Simulation summary

SnSi5 (space group Imm2) by PBE0-1/3 -> theoretical VBM–CBM gap 1.91 eV
HgCdSSe (space group P6_3mc) by HSE -> theoretical VBM–CBM gap 0.74 eV
LuRhPt (space group Imma) by HSE12s -> theoretical VBM–CBM gap 0.00 eV
CuGeF6 (space group P-1), -1.5% biaxial strain in the (001) plane, other dimensions held by HSE -> theoretical VBM–CBM gap 4.57 eV
BaSrCd4Ag2Zn2 (space group Amm2) by r²SCAN -> theoretical VBM–CBM gap 0.00 eV
Bi2OS2 (space group Ibam), +3% shear strain between [100] and [001] by HSE -> theoretical VBM–CBM gap 2.11 eV [experimental value: Bi2OS2 (P4/nmm): optical gap 0.99 eV (from a Tauc plot that assumes a direct transition, at an unstated temperature, by diffuse reflectance, on a powder)]
Ti2InC MAX phase, (10-10) biaxial strain, ε = +1.2% by r2SCAN+rVV10 -> theoretical VBM–CBM gap 0.00 eV [experimental value: unstrained Ti2InC (P63/mmc): band gap 0 eV (a metal, no gap)]
TiRhCu2Al8 (space group P422) by HSE -> theoretical VBM–CBM gap 0.00 eV
wurtzite MgSe (space group P63mc), +1.2% biaxial strain in the (10-10) plane by evGW0@PBEsol -> theoretical VBM–CBM gap 4.21 eV [experimental value: unstrained MgSe (zincblende, F-43m): band gap 4.0 eV]
ordered Sn0.5Ge0.5 (space group P-6m2) by optPBE-vdW -> theoretical VBM–CBM gap 0.00 eV
InAl3N4 (space group R3m), +2.4% biaxial strain in the (0001) plane by r²SCAN -> theoretical VBM–CBM gap 1.82 eV
Sc2PC (space group R-3m) by DFT-LDA -> theoretical VBM–CBM gap 0.00 eV
IrCu3Ag2 (space group P-3m1) by GGA-PBEsol -> theoretical VBM–CBM gap 0.00 eV
MgHg3S2Te2 (space group R3m), +2% biaxial strain in the (0001) plane by GGA-PBEsol -> theoretical VBM–CBM gap 0.00 eV
SiH3Cl (space group Cmc2_1), P = 4 GPa by HSE06+D3 -> theoretical VBM–CBM gap 6.41 eV
BaCdBO3F (space group P-6) by HSE -> theoretical VBM–CBM gap 4.36 eV
CdI2-type VI2, under uniaxial strain of +3% in the [1-100] direction, other dimensions fixed by HSE06+D3 -> theoretical VBM–CBM gap 3.55 eV
ordered Rb0.5K2.5P (space group P3m1) by HSE -> theoretical VBM–CBM gap 0.76 eV
CaMgAu2Zn (space group F222) by HSE -> theoretical VBM–CBM gap 0.00 eV
VInSbF6 (space group P3), (0001) biaxial strain, ε = +1% by rVV10 -> theoretical VBM–CBM gap 0.53 eV
ordered CaSe0.25Te0.75 (space group Cmmm) by mBEEF -> theoretical VBM–CBM gap 2.36 eV
TaAg2Cu3 (space group P4mm), P = 8 GPa by r2SCAN+D3(BJ)-ATM -> theoretical VBM–CBM gap 0.00 eV
Sr2Ta2O7 (space group Cmcm), +3.38% shear strain between [100] and [001] by optB88-vdW -> theoretical VBM–CBM gap 2.93 eV [experimental value: unstrained Sr2Ta2O7 (Cmcm): band gap 4.6 eV (powder)]
YAuSe2 (space group C2/m) by rev-vdW-DF2 -> theoretical VBM–CBM gap 1.18 eV
Cd3Be3S5Te (space group P3m1) by r²SCAN -> theoretical VBM–CBM gap 0.00 eV
A15 Mo3Ir, +2% strain applied along the [111] axis by HSE12 -> theoretical VBM–CBM gap 0.00 eV [experimental value: unstrained Mo3Ir (Pm-3n): band gap 0 eV (a metal, no gap)]
Pb2CdI6 (space group P-31m), P = 1.5 GPa by HSE06+D3 -> theoretical VBM–CBM gap 2.87 eV
ordered Cd0.5Zn0.5S (space group P-4m2), P = 1 GPa by HSE -> theoretical VBM–CBM gap 2.61 eV
Zn3STe2 (space group Cmc2_1) by HISS -> theoretical VBM–CBM gap 2.97 eV
IrNiCuAl (space group F-43m) by HISS -> theoretical VBM–CBM gap 0.00 eV
SrCaPtCu (space group F-43m), fixed SrCaPtAu cell by HSE -> theoretical VBM–CBM gap 0.00 eV
Mn2VO4 (space group C2/m), fixed Zn2VO4 cell by GGA-PBEsol -> theoretical VBM–CBM gap 0.00 eV